Within DFT (LDA), cubic gallium nitride is found to have a cell volume per atom of 11.2 Å^3/atom. Experiment gives GaN (P63mc) a volume of 11.52 Å³/atom (diffraction).
Within AM05, CsCl-type titanium aluminide is found to have a cell volume per atom of 15.7 Å^3/atom.
In6Ga2Te7S in Amm2 (+1% uniaxial strain along [100]) was studied in DFT (PBEsol), where its cell volume per atom equals 29.4 Å^3/atom.
Within DFT (r2SCAN), SnGeSiO$_6$ in P2, monoclinic is found to have a cell volume per atom of 17.2 Å^3/atom.
ordered Ta$_{0.25}$Nb$_{0.75}$WMo in Cm, monoclinic (-1.5% uniaxial strain along [100]) was studied in SevenNet-0 (machine-learned potential), where its cell volume per atom equals 16.7 Å^3/atom.
Ti$_3$TaSi$_3$Ge in Pmm2, orthorhombic was studied in DFT (PBEsol), where its cell volume per atom equals 14.9 Å^3/atom.
Within PBE+D4, cubic LAO (-1.5% uniaxial strain along [110]) is found to have a cell volume per atom of 10.7 Å^3/atom. In the lab, unstrained LaAlO3 (Pm-3m) shows a volume of 11.08 Å³/atom (diffraction).
Within DFT (LDA), ordered Sn$_{0.25}$Si$_{0.75}$C in P$\bar{4}$3m, cubic (+0.8% uniaxial strain along [111]) is found to have a cell volume per atom of 11.4 Å^3/atom.
Within DFT (LDA), SiO2 in P6222 (at 10 GPa) is found to have a cell volume per atom of 12.4 Å^3/atom. Experimentally, SiO2 (P6222) at ambient pressure has a volume of 13.23 Å³/atom (diffraction).
Within PET-OMat-S (machine-learned potential), Au3Cu3Sn2 in Amm2 is found to have a cell volume per atom of 17.5 Å^3/atom.
ZrTi3Si3Ge in Pm (-2.4% biaxial strain in the (001) plane) was studied in DFT (r2SCAN), where its cell volume per atom equals 15.4 Å^3/atom.
Within PET-MAD-S 1.6 (machine-learned potential), zirconium ruthenium phosphide in Pnma, orthorhombic is found to have a cell volume per atom of 15.3 Å^3/atom.
Within PET-MAD-S 1.6+D3(BJ) (machine-learned potential), BiSbSeTe2 in R3m (at 3 GPa) is found to have a cell volume per atom of 29.5 Å^3/atom.
PbSi$_5$Ge$_6$ in P3m1, trigonal (-2% uniaxial strain along [0001]) was studied in AM05, where its cell volume per atom equals 22.7 Å^3/atom.
Within GFN1-xTB (tight binding), ordered W$_{0.5}$Mo$_{0.5}$SSe in P3m1, trigonal (at 2 GPa) is found to have a cell volume per atom of 17.5 Å^3/atom.
Ti$_3$VSi$_2$Ge$_2$ in Pm, monoclinic (+2.4% biaxial strain in the (010) plane) was studied in vdW-DF-cx, where its cell volume per atom equals 15.4 Å^3/atom.